Compound; Space group; Case; Theory; Remark; Result; measured
CsRbSnCl6; F-43m; -; LDA; doubtful; hole effective mass mh* harmonically averaged over directions 1.516 m₀; -
(110)-oriented InMgRuZr surface; P4mm, #99; 11.6 Å thick film; MS2; -; vacuum work function 4.2 eV; -
In3PSb2; Imm2; -; PBEsol; -; Debye temperature from elastic constants 220.8 K; -
ordered Ge0.5Si4.5C; Cm, #8; In substitutional on Si (site 4 of 9), 1 out of 18; PBEsol; doubtful: it relaxed to a cell whose proportions differ from the given one's by over 8%; substitutional energy 1.4 eV; -
(110)-oriented zinc-blende AlN surface; -; 4.6 Å thick film; r²SCAN; -; CBM depth below vacuum 3.3 eV; AlN (P63mc): electron affinity 1.9 eV
Co5Y; P6/mmm, #191; -; PBEsol; -; "mean density of states in a window of roughly ±0.4 eV centred on EF 1.376 states/eV per atom; spin polarization around the Fermi energy -71.78 %; max. atomic spin moment ms 1.571 μB"; ordered moment 1.74 μB (CaCu5 type, for Co, neutron diffraction)
Ba2O6SnTa; P4/mmm, #123; In substitutional on Sn, 1 out of 4; SevenNet-l3i5 (machine-learned potential); -; substitutional energy -1.2 eV; -
ScGe2SbSe5; P3m1; sheet, 1 layer; PBE; -; calculated band gap Eg 0.8 eV; -
BaF6PbSr; P3m1, #156; -; PBEsol; -; B0 69 GPa; -
STeW; R3m, #160; two-dimensional (2D) nanosheet, 4-layer slab; PBE+D3(BJ); doubtful; vacuum work function 5.7 eV; -
Ge3SnSi2N8; Pm; -; r²SCAN; -; calculated band gap Eg 2.7 eV; -
AlSiY; Cmcm, #63; -; LDA; doubtful: it includes the strain energy of another functional's geometry; formation enthalpy -0.7 eV per atom; -
SSc; Immm, #71; -; PBEsol; -; average volume per atom 17 Å³/atom; SSc (Fm-3m): volume 17.23 Å³/atom (diffraction)
Al11Nb2W2Zn; Cm, #8; near configuration; r²SCAN+SOC; -; mean density of states in a window of roughly ±0.4 eV centred on EF 0.229 states/eV per atom; -
AlCNbTi; P-6m2, #187; Sn substitutional on Al (next to 6 Al and 6 Ti), doped with 12.5% tin; WC; -; mean density of states in a window of roughly ±0.4 eV centred on EF 0.352 states/eV per atom; -
(001)-oriented beta-SiZr surface; -; 9.4 Å thick film; LDA; -; vacuum work function 3.8 eV; -
(100)-oriented HfOSi surface; P4/nmm, #129; 6.5 Å thick film; PBE; -; surface formation energy 1.1 J/m²; -
beta-Y2Si2O7; C2/m; -; PBEsol; doubtful: it includes the strain energy of another functional's geometry; formation enthalpy -3.3 eV per atom; -
ordered SnS0.5Se1.5; Cm, #8; two-dimensional (2D) nanosheet, 2-layer slab; r²SCAN+D3(BJ); -; "mean nearest-neighbor separation 2.648 angstrom; geometric thickness (center to center of the outermost atoms) 9.385 angstrom; average interlayer spacing 6.197 angstrom"; -
beta-Ga2O3; C2/m; (100) surface, 17.9 Å film; revPBE; -; calculated band gap Eg 2.3 eV; bulk Ga2O3 (β, C2/m): optical gap 4.7 eV (single crystal, (100) face, UV transmission)
BrCdInS2; C2/m, #12; -; PBE; -; "density ρ 4.880 g/cm^3; mean nearest-neighbor separation 2.652 angstrom; cell length a 13.26 angstrom; cell parameter along the b axis 3.875 angstrom; c 10.62 angstrom; lattice parameter β (conventional cell) 112.3 °"; -
Ag3AlCo8Ta4; I4/mmm, #139; -; PBE; doubtful; mean density of states in a window of roughly ±0.4 eV centred on EF 0.641 states/eV per atom; -
PtSSe; P3m1, #156; neutral H in an interstitial position, 24 atoms/cell; PBE; doubtful; "net magnetic moment of the simulation cell (spin only) 0.000 μB; max. atomic spin moment ms 0.000 μB"; -
Bi2Te3; R-3m, #166; two-dimensional (2D) nanosheet, 3-layer slab; PBE+D3(BJ); -; CBM depth below vacuum 4.4 eV; Bi2Te3 (R-3m): electron affinity 5.2 eV